Within GGA-PBEsol, ordered Ge0.1Si0.9 [No. 44] is found to have a volume of 20.3 Å³/atom.

Within r²SCAN+rVV10, Br4 Cs1 In1 Rb2 [No. 10] is found to have a volume of 40.6 Å³/atom.

Ti1 W1 Zn4 [No. 123] was studied in r2SCAN meta-GGA, where its density equals 9.433 g/cm³, its mean distance to the nearest neighbour equals 2.693 Å, its lattice constant a equals 2.713 Å, its lattice constant c equals 11.80 Å and its mean distance from the W site to its 12 nearest neighbours equals 2.765 Å.

Within optB88-vdW, Se1 Te1 Ti1 [No. 156] (on the lattice of MnSeTe) is found to have a calculated band gap of 0.00 eV.

Within PET-OMAD-S (machine-learned potential), Pb3 Se1 Sn1 Te3 [No. 160] is found to have a volume of 31.5 Å³/atom.

Cs1 Se2 Y1 [No. 166] (on the lattice of CsLaSe2) was studied in HSE06 hybrid DFT, where its calculated band gap equals 3.00 eV.

B3 O6 P1 [No. 5] was studied in revTPSS (remark: doubtful: it includes the strain energy of another functional's geometry), where its formation energy equals -2.09 eV/atom.

Br1 Fr1 I1 Tl1 [No. 10] was studied in PET-MAD-S 1.6 (machine-learned potential) (remark: doubtful: it relaxed to a cell whose proportions differ from the given one's by over 8%), where its formation energy equals -1.41 eV/atom.

Te2 Ti1 [No. 186] was studied in rVV10, where its lowest optical phonon at the zone centre (negative if imaginary) equals 20.23 cm⁻¹.

Ca2 Mg3 Pd2 [No. 12] (+2% biaxial strain in the (001) plane, other dimensions held) was studied in HSE06 hybrid DFT, where its density of states within about 0.2 eV of the Fermi level equals 0.413 states/eV per atom, its energy relative to the unstrained cell equals 5.571 meV/atom and its mean in-plane stress, positive in tension equals 1.865 GPa.

Al1 La1 Ni1 Zn1 [No. 160] was studied in OFR2, where its formation energy equals -0.45 eV/atom.

Within PET-MAD-S 1.6 (machine-learned potential), Ru2 Sb1 Ta1 [No. 123] (remark: without LO-TO splitting) is found to have a highest zone-center phonon frequency of 203 cm-1.

Li3 Nb1 O4 [No. 139] (-0.75% biaxial strain in the (110) plane) was studied in r2SCAN meta-GGA, where its volume equals 8.8 Å³/atom. In experiments on unstrained Li3 Nb1 O4 (C2/m), the volume is 9.39 Å³/atom (20 K, diffraction).

Hf1 Mn1 Rh1 Ru1 [No. 216] was studied in GGA-PBEsol, where its density of states within about 0.2 eV of the Fermi level equals 0.692 states/eV per atom, its mean Fermi velocity equals 2.392 10⁵ m/s, its spin polarisation near the Fermi level equals 70.03 % and its largest spin moment on one atom equals 3.583 μB.

CdHg2SeTe2 [P3m1] was studied in GGA-PBEsol, where its volume equals 32.5 Å³/atom.

Within rVV10, Pb2ZnO2I2 [C2/m] is found to have a formation energy of -1.23 eV/atom.

ordered BeCd0.5Hg0.5S2 [No. 82] was studied in MACE-MPA-0+D3(BJ) (machine-learned potential), where its lowest optical phonon at the zone centre (negative if imaginary) equals 58.36 cm⁻¹.

Within GGA-PBEsol, Cs2ZnTiTe4 [I-42m] is found to have a mean electron effective mass of 1.15 m_e.

Within HSE06 hybrid DFT, Ag1 Sn1 Sr1 [No. 194] (on the lattice of BaAgSn) is found to have a calculated band gap of 0.00 eV.

ordered CsZn0.5Mg0.5IBr2 [No. 139] was studied in r2SCAN meta-GGA (remark: without LO-TO splitting), where its highest zone-center phonon frequency equals 239 cm-1.

L12 NbRu3 was studied in DFT-LDA, where its volume equals 14.1 Å³/atom.

Within optB86b-vdW, As3 Na1 Zn4 [No. 166] is found to have a volume of 20.4 Å³/atom. Measurements on it find a volume of 20.61 Å³/atom (200 K, diffraction).

Within r2SCAN meta-GGA, As2 Ba1 Cu1 [No. 63] (-0.5% biaxial strain in the (001) plane) is found to have a volume of 22.7 Å³/atom.

Within r2SCAN meta-GGA, C1 Sn7 [No. 38] (remark: without LO-TO splitting) is found to have a highest zone-center phonon frequency of 456 cm-1.

Rb1 Sc1 Se2 [No. 164] was studied in PET-OMAD-S (machine-learned potential), where its shear modulus (Hill average) equals 23.67 GPa, its Young's modulus (Hill average) equals 59.58 GPa, its elastic constant C11 equals 70.89 GPa, its elastic constant C12 equals 25.23 GPa, its elastic constant C13 equals 21.92 GPa and its elastic constant C33 equals 91.51 GPa.

Co3 Mo1 [No. 221] was studied in PBEsol+SOC, where its net magnetic moment equals 0.14 μB/atom.

ordered Ga0.4Al0.6As0.6Sb0.4 [No. 44] (+1.5% biaxial strain in the (001) plane) was studied in HSE06 hybrid DFT (remark: without LO-TO splitting), where its highest zone-center phonon frequency equals 363 cm-1.

B2 N1 P1 [No. 115] was studied in r²SCAN+D3(BJ), where its formation energy equals -0.45 eV/atom.

Al1 Nb2 V3 [No. 166] was studied in r2SCAN meta-GGA, where its calculated band gap equals 0.00 eV.

Co1 Hf1 Ru1 Zn1 [No. 216] was studied in HSEsol, where its volume equals 13.9 Å³/atom.

Within GGA-PBEsol, Ag1 Na1 Se4 Y2 [No. 10] (at 1 GPa) (remark: without LO-TO splitting) is found to have a highest zone-center phonon frequency of 220 cm-1.

Within r2SCAN meta-GGA, Mo1 Ru1 Ta1 V1 [No. 99] is found to have a resistivity times mean free path, ρλ (in the basal plane) of 16.27 10⁻¹⁶ Ω m² and a resistivity times mean free path, ρλ (along c) of 14.99 10⁻¹⁶ Ω m².